When TiNbAu (P4/nmm) is calculated with rev-vdW-DF2, the atomic volume is 17.2 Å³/atom.
Experimentally, unstrained Nb (Im-3m) has a volume of 18.56 Å³/atom (diffraction). When omega-phase Nb (uniaxially strained by -1.5% along [1-100]) is calculated with GFN1-xTB (tight binding), the atomic volume is 19.8 Å³/atom.
When Sr2Cu3Sn (R-3m, rhombohedral) is calculated with r2SCAN, the atomic volume is 21.5 Å³/atom.
When BaCoS2O8 (C2/m, monoclinic) is calculated with PBEsol, the atomic volume is 13.7 Å³/atom.
When Hf2ScCu3Al6 (C2/m) is calculated with optPBE-vdW, the atomic volume is 16.4 Å³/atom.
We ran PBEsol on Pt5Ag3 (R-3m) and found that its atomic volume is 15.4 Å³/atom.
We ran HSE06 on TaTiNb4Si4 (P4/m, tetragonal) and found that its atomic volume is 15.5 Å³/atom.
We ran PBEsol on Zn2Sn2S3Se (Cm, monoclinic) and found that its atomic volume is 22.1 Å³/atom.
When CsMgZn3As3 (Pmm2, orthorhombic) is calculated with HSE06, the atomic volume is 24.5 Å³/atom.
Measurements on unstrained Bi2GeO5 (Cmc21) find a volume of 14.46 Å³/atom (diffraction). When Bi2GeO5 (Cmc21, orthorhombic) (+2% (001) biaxial strain) is calculated with PBEsol, the atomic volume is 14.9 Å³/atom.
When Nb2Ta (C2/m) (+0.5% uniaxial strain along [100]) is calculated with MACE-MPA-0 (machine-learned potential), the atomic volume is 18.3 Å³/atom.
We ran MACE-MPA-0 (machine-learned potential) on ScNi4Cu (F-43m) (at 4 GPa) and found that its atomic volume is 12.4 Å³/atom.
We ran HISS on Hf5Mo (Cmmm, orthorhombic) and found that its atomic volume is 21.5 Å³/atom.
We ran PBEsol on K2GeBr4 (C2/m, monoclinic) and found that its atomic volume is 31.0 Å³/atom.
When ZrNbW2N2 (Amm2) is calculated with optPBE-vdW, the atomic volume is 13.8 Å³/atom.
When Mg2ZnO3 (Cc, monoclinic) is calculated with rigid-ion Morse (force field), the atomic volume is 12.0 Å³/atom.
We ran r2SCAN+SOC on Ga5Al2P3Sb4 (R3m, rhombohedral) (under 6 GPa) and found that its atomic volume is 23.2 Å³/atom.
We ran r2SCAN on YPd2Al (P63/mmc, hexagonal) (under 9 GPa) and found that its atomic volume is 17.5 Å³/atom.
Experiment gives YSeF (Pnma) a volume of 21.28 Å³/atom (diffraction). When YSeF (Pnma) is calculated with r2SCAN (remark: doubtful), the atomic volume is 21.9 Å³/atom.
When LaMn2AlGaC (P4mm) is calculated with MACE-MPA-0 (machine-learned potential), the atomic volume is 15.3 Å³/atom.
When PdPtCl6 (R-3, rhombohedral) is calculated with SG4, the atomic volume is 20.8 Å³/atom.
Measurements on LaGa2 (P6/mmm) find a volume of 23.71 Å³/atom (diffraction). We ran BEEF-vdW on LaGa2 (I41/amd, tetragonal) and found that its atomic volume is 24.3 Å³/atom.
We ran r2SCAN on Ba2Ca4HfO8 (I4/mmm, tetragonal) and found that its atomic volume is 17.0 Å³/atom.
When Be5Se2Te3 (I-4m2) is calculated with GFN1-xTB (tight binding), the atomic volume is 19.7 Å³/atom.
We ran LDA on CsInSe2 (I-4m2, tetragonal) and found that its atomic volume is 30.6 Å³/atom.
We ran HSE06 on Ti3InN (Pm-3m, cubic) and found that its atomic volume is 14.4 Å³/atom.
In experiments on PbZrO3 (Pbam), the volume is 14.25 Å³/atom (300 K, diffraction). When PbZrO3 (Imma, orthorhombic) is calculated with HSE06, the atomic volume is 14.1 Å³/atom.
We ran BEEF-vdW on Hf2ZrC3 (I4/mmm, tetragonal) and found that its atomic volume is 12.7 Å³/atom.
We ran LDA on Si2Se3 (R-3m, rhombohedral) and found that its atomic volume is 19.8 Å³/atom.
When RbCN (Pmmn, orthorhombic) is calculated with r2SCAN, the atomic volume is 26.3 Å³/atom.
We ran HSE06 on NaGaIn2F6 (R-3m, rhombohedral) and found that its atomic volume is 15.4 Å³/atom.
When Pt3Au5 (R-3m, rhombohedral) is calculated with PBEsol (remark: doubtful: two programs disagree under PBEsol), the atomic volume is 16.2 Å³/atom.